Simulation summary

Calculations on triclinic C30H16N9 (P-1) with r2SCAN+D3(BJ) yield a volume of 11.1 Å3/atom. In experiments on it, the volume is 11.43 Å³/atom (100 K, diffraction).

Calculations on Magnéli phase Ti9O17 (+1% biaxial strain in the (010) plane) with DFT (PBEsol) yield a volume of 10.5 Å3/atom. In experiments on unstrained Ti9O17 (P-1), the volume is 10.53 Å³/atom (diffraction).

Calculations on orthorhombic SnSi6C3Ge4 (Imm2) with DFT (PBEsol) yield a volume of 16.6 Å3/atom.

With DFT (PBEsol), we obtain for rhombohedral ordered Mg0.5Hg0.5Se (R3m) a volume of 27.5 Å3/atom.

Calculations on Cd2HgZnSe4 (Imm2) with Stillinger-Weber (force field) yield a volume of 26.5 Å3/atom.

Calculations on trigonal ZnHg2SeTe2 (P3m1) (at 4 GPa) with DFT (r2SCAN) yield a volume of 28.9 Å3/atom.

Calculations on orthorhombic BaIr intermetallic (Cmcm) with OFR2 yield a volume of 30.0 Å3/atom.

Calculations on monoclinic Lu6O3N2 (C2/m) (+0.75% biaxial strain in the (100) plane) with DFT (r2SCAN) yield a volume of 14.4 Å3/atom.

With DFT (PBEsol), we obtain for tetragonal ZrNbPt2Pd4 intermetallic (P4/mmm) a volume of 15.5 Å3/atom.

Calculations on rhombohedral Y2MnZrS6 (yttrium manganese zirconium sulfide) (R3) (+0.8% biaxial strain in the (10-10) plane) with DFT (PBEsol) yield a volume of 22.1 Å3/atom.

Calculations on monoclinic LaYTa2O8 (lanthanum yttrium tantalum oxide) (C2) (-1% biaxial strain in the (001) plane) with DFT (r2SCAN) yield a volume of 12.9 Å3/atom.

Calculations on Sr2SnH8 (C2/m) with revTPSS yield a volume of 14.6 Å3/atom.

Calculations on tetragonal TiHfGe2O8 (I-4) with rSCAN yield a volume of 9.9 Å3/atom.

Calculations on rhombohedral ordered PbS0.5Te0.5 (R3m) (+0.5% biaxial strain in the (0001) plane) with DFT (PBEsol) yield a volume of 29.4 Å3/atom.

Calculations on trigonal SrScAg2Ga2 intermetallic (P-3m1) (+2.25% uniaxial strain along [0001]) with DFT (PBEsol) yield a volume of 21.9 Å3/atom.

Calculations on orthorhombic BiSc8SbTe6 (Fmm2) (+2% uniaxial strain along [010]) with DFT (PBEsol) yield a volume of 25.0 Å3/atom.